| formula | symmetry | theory | mean atomic volume [A^3/atom] | experimental value |
|---|---|---|---|---|
| ZnAl2O4 spinel | Fd-3m | DFT-r2SCAN | 9.4 | volume 9.44 Å³/atom (diffraction) |
| Lu5Ni2Sn | I4/mcm | DFT-r2SCAN | 22.6 | - |
| BeTe | F-43m | r2SCAN+rVV10 | 22.4 | - |
| ZrIr2 | I41/amd | DFT-r2SCAN | 16.2 | ZrIr2 (Fd-3m): volume 16.61 Å³/atom (diffraction) |
| Ac2TeS2 | P-3m1 | r2SCAN+rVV10 | 33.2 | - |
| ThZr2Ir3Sb3 | Imm2 | r2SCAN+D4 | 22.4 | - |
| Pb5Sn4Te10 | C2/m | DFT-r2SCAN | 34.0 | - |
| Ho3Ir2Pt | P-3m1 | DFT-r2SCAN | 19.8 | - |
| Ca2PdPt | Fm-3m | DFT-PBE | 21.6 | - |
| RbNi2Se2 | I4/mmm | DFT-PBE | 21.9 | - |
| La3Fe2H15 | R3m | DFT-r2SCAN | 9.5 | - |
| ordered Sr0.5Ca0.5Al2 | F-43m | DFT-r2SCAN | 22.4 | - |
| GdCu2Sn2 | P4/nmm | DFT-r2SCAN | 20.4 | - |
| Y3ThP4 | I4/mmm | DFT-r2SCAN | 23.6 | - |
| Ca5Pd2Ge | Cmcm | DFT-r2SCAN | 26.7 | - |
| LaCuSnSb | P4/nmm | DFT-PBEsol | 24.1 | - |